{"compound": "BaNiO₂", "space_group": "Cmcm", "system": "(100) plane strained biaxially by +0.8%", "method": "rigid-ion Morse (force field)", "remark": "doubtful: it relaxed to a cell whose proportions differ from the given one's by over 8%", "atomic volume [Å^3/atom]": 17.4, "measured": "unstrained BaNiO2 (Cmcm): volume 15.66 Å³/atom (diffraction)"}
{"compound": "CuZr", "space_group": "Cm", "method": "SevenNet-l3i5 (machine-learned potential)", "atomic volume [Å^3/atom]": 17.6}
{"compound": "In6P4SbAs", "space_group": "C222", "method": "PBEsol", "atomic volume [Å^3/atom]": 27.2}
{"compound": "PbZn₂Se₂Te", "space_group": "Immm", "method": "r²SCAN", "atomic volume [Å^3/atom]": 24.6}
{"compound": "Li3In2", "space_group": "R-3m", "system": "-1% biaxial strain in the (0001) plane", "method": "PBEsol", "atomic volume [Å^3/atom]": 18.1, "measured": "unstrained Li3In2 (R-3m): volume 19.18 Å³/atom (diffraction)"}
{"compound": "PbB₂O₃F₂", "space_group": "P31m", "method": "rev-vdW-DF2", "atomic volume [Å^3/atom]": 10.5}
{"compound": "Ti₂PSn", "space_group": "P6₃/mmc", "method": "PET-MAD-S 1.6 (machine-learned potential)", "atomic volume [Å^3/atom]": 17.9}
{"compound": "PdSnSe₄", "space_group": "P2₁/c", "method": "LDA", "atomic volume [Å^3/atom]": 22.6}
{"compound": "TiNiAl₆", "space_group": "C2", "method": "PBEsol", "atomic volume [Å^3/atom]": 14.7}
{"compound": "ZrScTi₂Ni₈Al₄", "space_group": "I4/mmm", "method": "r²SCAN", "atomic volume [Å^3/atom]": 13.2}
{"compound": "AuIn2", "space_group": "Fm-3m", "system": "+1.5% biaxial strain in the (110) plane", "method": "HISS+SOC", "atomic volume [Å^3/atom]": 23.4, "measured": "unstrained AuIn2 (Fm-3m): volume 22.91 Å³/atom (diffraction)"}
{"compound": "Li₃TaO₄", "space_group": "Pm", "method": "SCAN+rVV10", "remark": "doubtful: the cell isn't fully relaxed", "atomic volume [Å^3/atom]": 11.6, "measured": "Li3TaO4 (C2/c): volume 9.43 Å³/atom (293 K, diffraction)"}
{"compound": "Hf₃Zr₂TiAg₆", "space_group": "Cmm2", "method": "PET-MAD-S 1.6 (machine-learned potential)", "atomic volume [Å^3/atom]": 19.2}
{"compound": "Ta₂Se₃", "space_group": "P2₁/m", "system": "(100) plane strained biaxially by -0.75%", "method": "HISS", "atomic volume [Å^3/atom]": 19.7}
{"compound": "ScPtAu₂", "space_group": "P4/mmm", "method": "SevenNet-0 (machine-learned potential)", "atomic volume [Å^3/atom]": 17.4}
{"compound": "Pt₂AuSn₄", "space_group": "R-3m", "method": "PBEsol", "atomic volume [Å^3/atom]": 21.7}
{"compound": "Y₄SnPTe₂", "space_group": "P2/m", "system": "ordered P2/m structure with 46% unlike-atom pairs", "method": "MACE-MPA-0 (machine-learned potential)", "atomic volume [Å^3/atom]": 28.0}
{"compound": "Ni7Co", "space_group": "R-3m", "method": "r²SCAN", "atomic volume [Å^3/atom]": 10.7}
{"compound": "2H-CuGaO2", "space_group": "P63/mmc", "system": "+1% uniaxial strain along [0001]", "method": "PBEsol", "atomic volume [Å^3/atom]": 11.0, "measured": "unstrained CuGaO2 (R-3m): volume 11.32 Å³/atom (diffraction)"}
{"compound": "FeCo₃Au₃", "space_group": "Cm", "system": "+3% axial strain in the [100] direction", "method": "PBEsol", "atomic volume [Å^3/atom]": 13.7}
{"compound": "NaZnP", "space_group": "P-6m2", "method": "BEEF-vdW", "atomic volume [Å^3/atom]": 21.3}
{"compound": "FePTe", "space_group": "P2₁/c", "method": "PBEsol", "atomic volume [Å^3/atom]": 16.1}
{"compound": "PtAu₄Zn₄", "space_group": "I4/mmm", "method": "PET-MAD-S 1.6 (machine-learned potential)", "atomic volume [Å^3/atom]": 15.7}
{"compound": "Pt₂Co₃", "space_group": "P-3m1", "method": "BLYP", "atomic volume [Å^3/atom]": 15.7}